Calculated properties

Q: What does EAM (force field) give for NiAuAl4 (No. 156) (remark: doubtful: it relaxed to a cell whose proportions differ from the given one's by over 8%)?
A: The mean atomic volume is 16.0 Å^3/atom.

Q: What does Stillinger-Weber (force field) give for ordered ZnSe0.125Te0.875 (No. 25)?
A: The mean atomic volume is 27.6 Å^3/atom.

Q: What does PET-OMat-S (machine-learned potential) give for V4W3 (No. 139)?
A: The mean atomic volume is 14.6 Å^3/atom.

Q: What does r²SCAN+D3(BJ) give for C8H8ClNO6 (P-1)?
A: The mean atomic volume is 9.8 Å^3/atom.
As measured, C8H8ClNO6 (P-1) has a volume of 10.37 Å³/atom (223 K, diffraction).

Task: estimate the r²SCAN+rVV10 result for VCo3 (No. 194).
Answer: mean atomic volume 10.4 Å^3/atom
In experiments on VCo3 (P6/mmm), the volume is 11.21 Å³/atom (diffraction).

Q: What does r²SCAN give for tetragonal AgGaS2 ((100) biaxial strain, ε = +0.8%)?
A: The mean atomic volume is 21.6 Å^3/atom.
In the lab, unstrained AgGaS2 (I-42d) shows a volume of 21.30 Å³/atom (diffraction).

Task: estimate the mBEEF result for HgAsSb (No. 156) ((0001) biaxial strain, ε = -1%).
Answer: mean atomic volume 25.6 Å^3/atom

Task: estimate the r²SCAN result for Sc2RuNi (Fm-3m).
Answer: mean atomic volume 16.0 Å^3/atom

Q: What does HSE give for ordered In0.125Ga0.375Al0.5N (No. 156) (under an applied pressure of 6 GPa)?
A: The mean atomic volume is 11.0 Å^3/atom.

Q: What does HSE give for Cs5AuAsP (No. 160)?
A: The mean atomic volume is 39.7 Å^3/atom.

Task: estimate the r²SCAN result for YMgAl4 (No. 216).
Answer: mean atomic volume 19.4 Å^3/atom

Q: What does SevenNet-0 (machine-learned potential) give for ordered WMo2Al0.5Ga0.5 (No. 2) (ordered Pmmm structure)?
A: The mean atomic volume is 15.5 Å^3/atom.

Task: estimate the HSE result for MgNi5Sn (No. 123).
Answer: mean atomic volume 13.3 Å^3/atom

Task: estimate the SevenNet-l3i5 (machine-learned potential) result for Fe3Co3Pt2 (No. 69) ((010) biaxial strain, ε = -1.5%).
Answer: mean atomic volume 12.3 Å^3/atom

Q: What does PET-MAD-S 1.6 (machine-learned potential) give for ordered Mg0.5Cd0.5SiAs2 (No. 40)?
A: The mean atomic volume is 24.2 Å^3/atom.

Task: estimate the rev-vdW-DF2 result for ZrSe2 (No. 166).
Answer: mean atomic volume 26.0 Å^3/atom

Q: What does r²SCAN give for CdZn5S6 (No. 146) (+1.5% uniaxial strain parallel to [11-20])?
A: The mean atomic volume is 20.6 Å^3/atom.

Task: estimate the HSE result for La2Fe2CoPtB4 (C222) (+0.75% uniaxial strain along [001]).
Answer: mean atomic volume 14.0 Å^3/atom

Q: What does MACE-MPA-0 (machine-learned potential) give for cubic perovskite GeTiO3?
A: The mean atomic volume is 11.8 Å^3/atom.

Q: What does PET-OMAD-S (machine-learned potential) give for Ti6NbAl5 (No. 65)?
A: The mean atomic volume is 16.0 Å^3/atom.

Q: What does HSE give for FeMnPt4Ni4 (No. 99) (remark: not the ground state)?
A: The mean atomic volume is 13.6 Å^3/atom.

Task: estimate the HSE06+D3 result for Sb2O3 (C2/m).
Answer: mean atomic volume 15.8 Å^3/atom
As measured, Sb2O3 (Fd-3m) has a volume of 17.34 Å³/atom (diffraction).

Q: What does EAM (force field) give for Pd4Cu5 (Immm)?
A: The mean atomic volume is 13.3 Å^3/atom.

Q: What does r²SCAN give for Ti2MnIr2NiAl2 (No. 115)?
A: The mean atomic volume is 13.4 Å^3/atom.

Task: estimate the SevenNet-0 (machine-learned potential) result for FeCo3Zn4 (No. 123).
Answer: mean atomic volume 12.2 Å^3/atom

Q: What does MACE-MPA-0 (machine-learned potential) give for HfTiSi4C6 (Cm)?
A: The mean atomic volume is 11.8 Å^3/atom.

Q: What does r²SCAN give for ordered In0.5Ga0.5B2As3 (No. 8) (-1% uniaxial strain parallel to [001])?
A: The mean atomic volume is 16.9 Å^3/atom.

Task: estimate the GGA-PBEsol result for diamond cubic Sn.
Answer: mean atomic volume 35.0 Å^3/atom
In the lab, it shows a volume of 34.19 Å³/atom (diffraction).

Q: What does r²SCAN+rVV10 give for Pt5PbP (No. 123) ((110) biaxial strain, ε = +1.2%)?
A: The mean atomic volume is 16.5 Å^3/atom.

Q: What does r²SCAN give for CdTiO3 (Pnma)?
A: The mean atomic volume is 11.1 Å^3/atom.
As measured, CdTiO3 (Pna21) has a volume of 11.03 Å³/atom (diffraction).

Q: What does PET-OMat-S (machine-learned potential) give for URhAl (No. 189) (+1.5% uniaxial strain parallel to [0001])?
A: The mean atomic volume is 18.7 Å^3/atom.
Experiment gives unstrained URhAl (P-62m) a volume of 18.79 Å³/atom (diffraction).

Q: What does MS-PBEl give for Hf2SnO (No. 43) (under an applied pressure of 6 GPa)?
A: The mean atomic volume is 17.3 Å^3/atom.